Computed values

Q: What does hybrid DFT (HSE06) give for RuPt in R-3m?
A: The calculated band gap is 0.0 eV.

Task: estimate the DFT (PBEsol) result for tetragonal In2Mg3AgLa in P-4m2.
Answer: bulk modulus 52 GPa

Task: estimate the DFT (r2SCAN) result for tetragonal Al2GaN3 in I4/mmm.
Answer: volume 9 Å³/atom

Q: What does DFT (PBEsol) give for trigonal RhAgCs2H6 in P-3m1?
A: The formation energy is -0.3 eV/atom.

Q: What does DFT (r2SCAN) give for orthorhombic Cu2AgPS4 in Pmn21 ((001)-plane biaxial strain: +0.8%) (remark: without LO-TO splitting)?
A: The highest zone-center phonon frequency is 496 cm-1.

Q: What does DFT (r2SCAN) give for tetragonal NiMg in P4/mmm?
A: The density of states within about 0.2 eV of the Fermi level is 0.409 states/eV per atom and the mean Fermi velocity is 5.563 10⁵ m/s.

Q: What does DFT (r2SCAN) give for tetragonal aluminum monoxycarbide (Al2CO) in P-4m2?
A: The calculated smallest direct gap is 1.769 eV.

Q: What does DFT (PBEsol) give for tetragonal Co4TiGe3 in I4/mmm?
A: The formation energy is -0.3 eV/atom.

Task: estimate the DFT (r2SCAN) result for trigonal MnBaCs2Br6 in P-3m1 (remark: doubtful).
Answer: hole mass (harmonic mean over directions) 2.475 m_e

Task: estimate the DFT (r2SCAN) result for tetragonal TlGe2Sb in I-42d.
Answer: density 6.490 g/cm³, mean distance to the nearest neighbour 2.692 Å, lattice constant a 6.250 Å, lattice constant c 12.35 Å and mean distance from the Tl site to its 4 nearest neighbours 2.703 Å

Task: estimate the DFT (r2SCAN) result for Ba3Sn2S7 in I4/mmm.
Answer: volume 27 Å³/atom
In experiments on Ba3Sn2S7 (P21/c), the volume is 28.70 Å³/atom (diffraction).

Task: estimate the DFT (PBEsol) result for tetragonal Zn2NiCo3Sc6 in I4mm.
Answer: density of states within about 0.4 eV of the Fermi level 0.641 states/eV per atom, spin polarisation near the Fermi level 2.74 %, shear modulus (Hill average) 48.00 GPa, Young's modulus (Hill average) 125.1 GPa, highest zone-centre vibration of the computed cell 284.8 cm⁻¹ and largest spin moment on one atom 0.457 μB

Task: estimate the DFT (LDA) result for tetragonal GaCd2AgSe4 in I-42m (remark: doubtful: the gap is so narrow that the bands may be inverted).
Answer: hole mass (harmonic mean over directions) 0.076 m_e

Task: estimate the hybrid DFT (HSE06) result for cubic IrRbLiKH6 in F-43m.
Answer: lowest optical phonon at the zone centre (negative if imaginary) -351.8 cm⁻¹

Q: What does HSE12s give for monoclinic SnAlTi4 in C2/m?
A: The volume is 17 Å³/atom.

Q: What does TM give for orthorhombic Zn2BeS3 in Imm2 (under 9 GPa)?
A: The volume is 16 Å³/atom.

Q: What does MS1 give for tetragonal Sn2FeMnLa in I-4m2 (remark: not the ground state)?
A: The density of states within about 0.2 eV of the Fermi level is 0.603 states/eV per atom, the spin polarisation near the Fermi level is -35.23 % and the largest spin moment on one atom is 3.861 μB.

Q: What does rVV10 give for triclinic GaAlNP in P1?
A: The formation energy is -0.5 eV/atom.

Task: estimate the DFT (r2SCAN) result for trigonal zinc selenide (ZnSe) in P3m1 ((0001)-plane biaxial strain: +3%).
Answer: energy relative to the unstrained cell 16.22 meV/atom and mean in-plane stress, positive in tension 3.642 GPa

Task: estimate the DFT (PBEsol) result for rock salt magnesium sulfide in Fm-3m (remark: without LO-TO splitting).
Answer: highest zone-center phonon frequency 244 cm-1
Experiment gives it a highest zone-centre phonon of 240 cm⁻¹ (infrared spectroscopy).

Q: What does DFT (PBEsol) give for monoclinic Cu3Ga2ScO6 in C2/m (remark: doubtful: it relaxed to a cell whose proportions differ from the given one's by over 8%)?
A: The longitudinal speed of sound in a polycrystal is 6.346 km/s, the transverse speed of sound in a polycrystal is 3.058 km/s and the elastic Debye temperature is 453.4 K.

Q: What does DFT (PBEsol) give for Li3LaAs2 in P-3m1?
A: The calculated band gap is 0.4 eV.

Q: What does DFT (PBEsol) give for monoclinic Al2GaInSb2As2 in Cm (+1.2% uniaxial strain parallel to [010])?
A: The lowest optical phonon at the zone centre (negative if imaginary) is 35.69 cm⁻¹.

Task: estimate the MACE-MPA-0 (machine-learned potential) result for HfZrSiGeO8 in I-4m2.
Answer: bulk modulus 198 GPa